crystal & symmetry & experimental value & theory & remark & result \\
\hline
rock-salt RbI & Fm-3m & volume = 49.21 Å³/atom (diffraction) & rVV10 & - & mean atomic volume 48.8 Å³/atom \\
monoclinic KYbW2O8 & - & - & vdW-DF2 & - & calculated band gap 0.19 eV \\
D024 TiNi3 & - & - & LAK & - & B_0 197 GPa \\
ErFeO3 & Pnma & - & r²SCAN0 & in its own antiferromagnetic order; 4f moments left out & magnetization M 0.00 μB per atom \\
LaFe4Sb12 & Im-3 & - & PBE0 & - & site-resolved spin magnetic moment of Fe 2.09 μ_B \\
Rb2TeI6 & Fm-3m & - & r²SCAN0 & - & calculated lowest direct bandgap 2.89 eV \\
KNb3O8 & Cmcm & - & r²SCAN+D4 & without LO-TO splitting & highest Γ-point phonon frequency 997 cm-1 \\
L12 ZrRh3 & Pm-3m & - & HSE06 & - & B_0 239 GPa \\